Computed values

With rev-vdW-DF2, we obtain for HgCl (I4/mmm) a volume per atom of 27.6 A^3/atom. In experiments on it, the volume is 27.35 Å³/atom (diffraction).